1. Sn3N4 (I-43d, cubic): DFT-PBE average volume per atom 15.3 Å³ per atom
2. Al5P2As2Sb (R3m, rhombohedral): PET-OMAD-S (machine-learned potential) average volume per atom 23.0 Å³ per atom
3. NaO (Immm, orthorhombic): r2SCAN+D3(BJ) average volume per atom 12.8 Å³ per atom; vs measured: NaO (P-62m): volume = 12.48 Å³/atom (diffraction)
4. SiGe5 (I-4m2, tetragonal): rev-vdW-DF2 average volume per atom 22.8 Å³ per atom
5. HfC (P3m1, trigonal): DFT (LDA) average volume per atom 13.5 Å³ per atom
6. Rb2BiPb3 (R-3m): SevenNet-l3i5 (machine-learned potential) average volume per atom 38.2 Å³ per atom
7. ZnCdTe2 (P3m1, trigonal), uniaxial [11-20] strain of -2.25%: PET-OMat-S (machine-learned potential) average volume per atom 32.6 Å³ per atom
8. ScB5N6 (R32, rhombohedral), under an applied pressure of 0.5 GPa: PBE+D3(BJ) average volume per atom 9.3 Å³ per atom
9. marcasite-type RuSb2 (Pnnm, orthorhombic): vdW-DF-C09 average volume per atom 21.6 Å³ per atom; vs measured: volume = 21.05 Å³/atom (diffraction)
10. VTiCN (R3m), +1.2% uniaxial strain along [0001]: GFN1-xTB (tight binding) average volume per atom 8.8 Å³ per atom
11. InGaP2 (Pmn21, orthorhombic): PET-OMAD-S+D3(BJ) (machine-learned potential) average volume per atom 22.0 Å³ per atom
12. Pb3ZrTi2O9 (Pmm2, orthorhombic): DFT-PBE average volume per atom 14.4 Å³ per atom
13. ScNbO4 (P-4m2), at 6 GPa: DFT (LDA) average volume per atom 9.8 Å³ per atom
14. Bi8Se3P (P3m1): r2SCAN+D3(BJ) average volume per atom 29.8 Å³ per atom
15. HfTi2O6 (C2): MACE-MPA-0 (machine-learned potential) average volume per atom 20.6 Å³ per atom
16. Sn5S3Se7 (P3m1, trigonal): optB88-vdW average volume per atom 26.3 Å³ per atom
17. TaNb3As2P2 (Cm), +1% biaxial strain in the (001) plane: DFT-r2SCAN average volume per atom 16.9 Å³ per atom
18. YInAl2N4 (P4/mmm, tetragonal): PET-OMat-S+D3(BJ) (machine-learned potential) average volume per atom 11.4 Å³ per atom
19. TaMoN2 (P-3m1, trigonal), (10-10) plane strained biaxially by -0.8%: BLYP average volume per atom 10.8 Å³ per atom
20. PdNi3GeSi (Pmma, orthorhombic): MACE-MPA-0 (machine-learned potential) average volume per atom 12.6 Å³ per atom
21. BaCd2Sb2 (P-3m1, trigonal): DFT-PBE average volume per atom 33.4 Å³ per atom
22. CdZnSeS (Pmm2): DFT-r2SCAN average volume per atom 23.9 Å³ per atom
23. Sc2CrN2O2 (P-6m2, hexagonal): DFT-PBEsol average volume per atom 10.9 Å³ per atom
24. MgZn4CdO6 (P3m1, trigonal), (0001) plane strained biaxially by -0.8%: PET-OMAD-S+D3(BJ) (machine-learned potential) average volume per atom 12.1 Å³ per atom